Computed values

In experiments on CaSi2O5 (C2/c), the volume is 10.00 Å³/atom (diffraction). When orthorhombic CaSi2O5 (No. 55) is calculated with r²SCAN, the volume is 10 Å³/atom.
When trigonal AlNbO3 (No. 150) is calculated with r²SCAN, the volume is 10 Å³/atom.
We ran PBEsol on cubic NiPt (No. 221) and found that its volume is 13 Å³/atom.
When hexagonal Zr5Al3C2 (No. 194) is calculated with r²SCAN, the volume is 18 Å³/atom.
We ran r²SCAN on orthorhombic Ga3ZrO6 (No. 58) and found that its volume is 12 Å³/atom.
When Cu5Sn2Ta2Te10 (P-4) is calculated with r2SCAN+rVV10, the volume is 28 Å³/atom.
When monoclinic iron digermanide (No. 12) is calculated with r²SCAN, the volume is 16 Å³/atom.
When monoclinic Sr2Cu2IrO5 (No. 15) is calculated with r²SCAN, the volume is 13 Å³/atom.